Simulation summary

* VS2 (vanadium(IV) sulfide) (P-3m1, No. 164): LDA volume 15.6 Å³ per atom
* ordered Ge0.75Si0.25 (P-4m2, No. 115), biaxially strained by -1% in the (100) plane: rVV10 volume 22.9 Å³ per atom
* Ga6N5P (P3m1, No. 156): GGA-PBEsol volume 12.6 Å³ per atom
* B1 indium mononitride, biaxially strained by +2.4% in the (001) plane: GFN1-xTB (tight binding) volume 15.0 Å³ per atom [observed: unstrained InN (P63mc): volume 15.39 Å³/atom (diffraction)]
* Nb2AgLiO6 (R3, No. 146), biaxially strained by +2.4% in the (0001) plane: PET-OMAD-S (machine-learned potential) volume 12.4 Å³ per atom
* Ni6PtFe (Pmm2, No. 25), biaxially strained by +1% in the (001) plane: GGA-PBEsol volume 11.3 Å³ per atom
* CrPtTe4 (P2/m): rev-vdW-DF2 volume 25.5 Å³ per atom
* ordered Na0.5Li0.5TaS3 (Cmmm, No. 65): MACE-MPA-0 (machine-learned potential) volume 20.8 Å³ per atom